Calculated properties

formula  space group  system  method  remark  result  lab value
Heusler MnNi2Al  -  +3% uniaxial strain along [001]  LDA  -  magnetic moment 1.0 μB per atom  -
NaNbO2S  P4/mmm  at 10 GPa  BLYP  doubtful  hole mass (harmonic mean over directions) 0.207 m_e  -
CdCl2 (cadmium chloride)  P-3m1  -  PET-OMAD-S+D3(BJ) (machine-learned potential)  -  formation energy -1.2 eV per atom  CdCl2 (R-3m): formation enthalpy -391.5 kJ/mol (298 K)
ordered GeS0.5Se0.5  Pmc2_1  -  PBE0@PBE  -  calculated smallest direct gap 2.320 eV  GeS0.5Se0.5 (alloy, Pnma): smallest direct gap 1.38 eV (polarised absorption and photoreflectance)
W3HfSe5Te3  Pm  -  PBE+D3(BJ)  -  volume 22 Å³ per atom  -
Ge2P2Te  -  nanosheet, -2.4% biaxial strain in its plane  LDA  -  work function 5.0 eV  -
Ir4Ga3Si  Im-3m  -  PET-MAD-S 1.6 (machine-learned potential)  -  volume 14 Å³ per atom  -
MgCd3Zn2S6  P3m1  +1% biaxial strain in the (0001) plane  PBE  -  hole mass (harmonic mean over directions) 0.425 m_e; energy relative to the unstrained cell 1.246 meV/atom; mean in-plane stress, positive in tension 1.009 GPa  -
TiO2-II  Pbcn  +1.2% biaxial strain in the (010) plane  RPBE  -  calculated smallest direct gap 2.542 eV  unstrained TiO2 (anatase, I41/amd): smallest direct gap 3.5 eV
TiCrN2  P4/mmm  on the lattice of TiMoN2  PBE  -  calculated band gap 0.0 eV  -
Mg2CdPCl3  P4/mmm  -  PBE  -  bulk modulus 53 GPa  -
norsethite BaMgC2O6  R-3c  at 4 GPa  r2SCAN+D4  -  calculated band gap 5.0 eV  -